Computed values

Ti3C2Si MAX phase by r2SCAN → mean density of states in a window of roughly ±0.4 eV centred on EF 0.294 states/eV per atom
Al3AsSb2 (Imm2), -1% biaxial strain in the (001) plane by PET-MAD-S 1.6 (machine-learned potential) → strain energy per atom 1.444 meV per atom, half-trace of the in-plane stress tensor (compression negative) -0.859 GPa
Sc2InN3 (I4/mmm) by SevenNet-l3i5 (machine-learned potential) → elastic tensor component C44 106.8 GPa, Poisson's ratio from the Hill-averaged bulk and shear moduli 0.256, polycrystalline longitudinal sound velocity 7.622 km s⁻¹, polycrystalline shear wave velocity 4.366 km s⁻¹, elastic Debye temperature θD 630.3 K
Ba6In2NF (Fm-3m) by PBEsol → mean density of states in a window of roughly ±0.2 eV centred on EF 0.914 states/eV per atom
Pt2CuAl (P4/mmm) by PBEsol → mean density of states in a window of roughly ±0.2 eV centred on EF 0.188 states/eV per atom, mean carrier speed at the Fermi energy 5.950 10⁵ m/s
YInN2 (P2_1/m), -1.5% biaxial strain in the (010) plane by r2SCAN → strain energy per atom 7.125 meV per atom, half-trace of the in-plane stress tensor (compression negative) -5.522 GPa
SnGe4STe4 (R3m), +2.4% biaxial strain in the (0001) plane by rev-vdW-DF2 → V/N 27.7 Å^3/atom
WTiO4 (Imm2), +3.6% biaxial strain in the (001) plane by PBEsol → a-axis lattice constant 4.141 Å, cell parameter along the b axis 6.781 Å, lattice constant c 6.821 Å, density 5.127 g/cm3, mean NN distance 1.866 Å, shortest W–X distance (X in the first shell) 1.831 Å
SrCaTi2O6 (Cmcm) by MACE-MPA-0 (machine-learned potential) → V/N 11.9 Å^3/atom
MoReS3Te (P3m1), -1.5% biaxial strain in the (0001) plane by PBE+D3(BJ) → mean density of states in a window of roughly ±0.2 eV centred on EF 0.299 states/eV per atom, strain energy per atom 6.487 meV per atom, half-trace of the in-plane stress tensor (compression negative) -3.890 GPa
NaCu2 (Fd-3m) by AM05 → ΔEf 0.19 eV/atom
Ge4SnS3Te2 (I4mm) by r2SCAN → density 4.949 g/cm3, mean NN distance 2.622 Å, a-axis lattice constant 3.915 Å, lattice constant c 33.30 Å, mean distance between the germanium site and the 6 closest atoms 2.823 Å
CaCdPb (P-62m) by PBEsol → ΔEf -0.43 eV/atom
AgCuIn (Imma) by MACE-MPA-0 (machine-learned potential) → softest optical mode frequency at q = 0 (negative if unstable) -39.17 cm⁻¹
In3P2Sb (I-4m2) by MACE-MPA-0 (machine-learned potential) → softest optical mode frequency at q = 0 (negative if unstable) 51.43 cm⁻¹
Mg2PBr, sheet by WC (remark: without LO-TO splitting) → highest phonon wavenumber at q = 0 (without LO–TO splitting) 419 cm⁻¹
HfWTi2Si4 (Pm) by PBEsol → V/N 14.9 Å^3/atom
Ca2ZrSnO6 (P4/mmm) by SevenNet-l3i5 (machine-learned potential) → ΔEf -2.58 eV/atom
Th2PtAu3 (P-6m2) by MACE-MPA-0 (machine-learned potential) → V/N 22.7 Å^3/atom
Li2CdZnF6 (R3), +1.6% uniaxial strain along [11-20] by PBEsol → strain energy per atom 0.519 meV per atom, applied uniaxial stress (σ > 0 for tension) 1.240 GPa
aluminum nitride, +1.2% biaxial strain in the (0001) plane by rev-vdW-DF2 → calculated lowest direct bandgap 3.904 eV; vs expt.: unstrained AlN (P63mc): band gap 6.1 eV (direct)
PtNiGe2 (Pmc21), -1% uniaxial strain along [001] by PBEsol → V/N 14.6 Å^3/atom
4H-copper (P6_3/mmc) by PBE → V/N 12.0 Å^3/atom; vs expt.: Cu (Fm-3m): volume 11.81 Å³/atom (diffraction)
LaScTa2S8 (Cm) by PBE → ΔEf -1.26 eV/atom